| Compound | Method | V/N [Å3/atom] | experimental value |
|---|---|---|---|
| fcc Ru | RPBE | 14 | Ru (P63/mmc): volume = 13.57 Å³/atom (diffraction) |
| Heusler VFe2Al | WC | 11 | - |